Calculations on Hf3CuCo2 (space group P-3m1) with r2SCAN (remark: doubtful: it includes the strain energy of another functional's geometry) yield a ΔEf of -0.3 eV/atom. With r2SCANh, we obtain for BaCdPCl (space group #160) a calculated minimum direct band gap of 2.121 eV. With optB88-vdW, we obtain for ordered CuIn0.5Ga0.5O2 (space group #166) (remark: doubtful) a reciprocal of the direction-averaged inverse hole effective mass of 1.438 m_0. Calculations on YLuTa2N4O2 (space group Fmm2) with HSE06 yield a calculated energy band gap of 1.8 eV. With PET-MAD-S 1.6+D3(BJ) (machine-learned potential), we obtain for TeAsI (space group #12) (remark: without LO-TO splitting) a highest Γ-point phonon frequency of 208 cm⁻¹. With r2SCAN, we obtain for Au2ZnSiSe2Te2 (space group #5) (remark: without LO-TO splitting) a highest Γ-point phonon frequency of 369 cm⁻¹. With PBEsol, we obtain for CaSnTi2O6 (space group #99) (remark: doubtful) a reciprocal of the direction-averaged inverse hole effective mass of 0.651 m_0. With LDA, we obtain for TiMo3Se5Te3 (space group Cm) an average DOS within approximately ±0.4 eV of the Fermi level of 0.399 states/eV per atom. With PBEsol, we obtain for ordered Cd0.2Zn0.8S0.4Se0.6 (space group #44) (-3% biaxial strain parallel to (100)) a reciprocal of the direction-averaged inverse hole effective mass of 0.266 m_0, an energy difference ΔE with respect to the unstrained lattice of 15.07 meV/atom and an average in-plane stress (tensile positive) of -3.652 GPa. Calculations on SrAuIn2Ge (space group #107) with PET-OMAD-S (machine-learned potential) (remark: without LO-TO splitting) yield a highest Γ-point phonon frequency of 206 cm⁻¹. Calculations on PbF4 (space group #15) with HSE06+D3 yield a volume per atom of 13 Å3/atom. When PbF4 (I4/mmm) is measured, the volume is 14.48 Å³/atom (diffraction). With MS-PBEl, we obtain for NbCo3Si4 (space group R3) a volume per atom of 12 Å3/atom. With optB88-vdW, we obtain for Mg2CuScS4 (space group I-42m) an electron band mass of 1.12 m_0. Calculations on TiMoReS6 (space group #8) (+1.2% uniaxial deformation along [100]) with r2SCAN+D3(BJ) yield an average DOS within approximately ±0.2 eV of the Fermi level of 0.172 states/eV per atom, an energy difference ΔE with respect to the unstrained lattice of 0.226 meV/atom and a stress along the uniaxial loading direction (positive for tension) of 0.428 GPa. With r2SCAN, we obtain for SbGaN2 (space group #166) a density of 7.375 g cm⁻³, an average nearest-neighbor distance ⟨dNN⟩ of 2.254 Å, a unit cell dimension a of 3.244 Å, a c of 16.27 Å and an average distance from the Sb site to its 6 nearest neighbors of 2.448 Å. With PBEsol, we obtain for ZrNb2VN4 (space group #10) (magnetic moments reversed on every other (001) plane) (remark: doubtful: the cells may be in different spin or electronic states, so their differences needn't come from the stated change) a volume per atom of 10 Å3/atom. Calculations on ZrCrSi4C6 (space group #25) (-1% uniaxial deformation along [001]) with SCAN yield an average DOS within approximately ±0.4 eV of the Fermi level of 0.135 states/eV per atom, an electron spin polarization in an energy window around EF of 61.39 % and a maximum spin magnetic moment on a single atom of 2.090 Bohr magnetons. Calculations on MoPt4 (space group #87) with MEAM (force field) yield a C44 of 86.86 GPa, an isotropic Poisson ratio (VRH) of 0.386, a longitudinal sound speed in the polycrystalline material of 4.291 km s⁻¹, a transverse sound velocity vt of the polycrystalline aggregate of 1.847 km s⁻¹ and a θD from elastic constants of 252.4 K. Calculations on TaCuAl (space group #74) with HISS yield a wavenumber of the lowest-lying optical phonon at the Brillouin zone centre (negative if imaginary) of 123.8 cm⁻¹. Calculations on Ir3Si4 (space group #166) with RPA@r2SCAN (remark: doubtful: it includes the strain energy of another functional's geometry) yield a ΔEf of -0.5 eV/atom. With r2SCAN, we obtain for HfZr3P4 (space group P-6m2) (P-6m2 order with 15% unlike pairs) a ΔEf of -1.5 eV/atom. With r2SCAN+D3(BJ), we obtain for orthorhombic HgO (-2.4% uniaxial deformation along [010]) an energy at which optical absorption first reaches 10 per micrometre of 2.803 eV, a R at 589 nm of 21.43 %, a refractive index n (λ = 589 nm) of 2.696, an extinction coefficient at 589 nm of 0.254, a refractive index n (λ = 193 nm) of 1.844 and an extinction coefficient at 193 nm of 1.131. As measured, unstrained HgO (Pnma) has a refractive index of 2.5 (293 K). With TM, we obtain for Sr2FeZnO6 (space group #225) a R at 589 nm of 43.37 %, a refractive index n (λ = 589 nm) of 3.322, an extinction coefficient at 589 nm of 2.188, a refractive index n (λ = 193 nm) of 1.633 and an extinction coefficient at 193 nm of 0.273. With r2SCAN, we obtain for ordered Ge0.5Si0.5O2 (space group #216) (remark: without LO-TO splitting) a highest Γ-point phonon frequency of 1172 cm⁻¹. With rVV10, we obtain for ordered TaSe0.75S1.25 (space group #8) (50% unlike-species pairs, Cm ordering) a volume per atom of 22 Å3/atom. With PBEsol, we obtain for MgZn2Te3 (space group #164) an average DOS within approximately ±0.4 eV of the Fermi level of 0.372 states/eV per atom. Calculations on Rh3CoCu6Al2 (space group #8) with SevenNet-0 (machine-learned potential) yield a volume per atom of 13 Å3/atom. Calculations on InAl3N3P (space group #8) with r2SCAN yield a ΔEf of -0.8 eV/atom. With PBEsol, we obtain for Sc2SbS (space group #166) a C13 of 69.14 GPa, a C33 of 142.0 GPa, a C44 of 72.28 GPa, an isotropic Poisson ratio (VRH) of 0.259, a longitudinal sound speed in the polycrystalline material of 5.588 km s⁻¹ and a transverse sound velocity vt of the polycrystalline aggregate of 3.188 km s⁻¹. With PBEsol, we obtain for TaV2Cr4Mo (space group #47) an average DOS within approximately ±0.2 eV of the Fermi level of 0.648 states/eV per atom, a GH of 85.89 GPa, a polycrystalline Young's modulus (Hill) of 230.6 GPa, an isotropic Poisson ratio (VRH) of 0.343, a longitudinal sound speed in the polycrystalline material of 6.157 km s⁻¹ and a transverse sound velocity vt of the polycrystalline aggregate of 3.014 km s⁻¹. With HSE06, we obtain for Ca2LaBiO6 (space group #148) a calculated minimum direct band gap of 4.334 eV. With HSE06, we obtain for ZrTiV3Co (space group #160) a ΔEf of 0.0 eV/atom.